Benchmark for C4H12CaO10 (P-1)

Volume: calculated: r2SCAN+rVV10 8.54 Å³/atom | lab: 9.00 Å³/atom (298 K, diffraction); 8.90 Å³/atom (293 K, diffraction)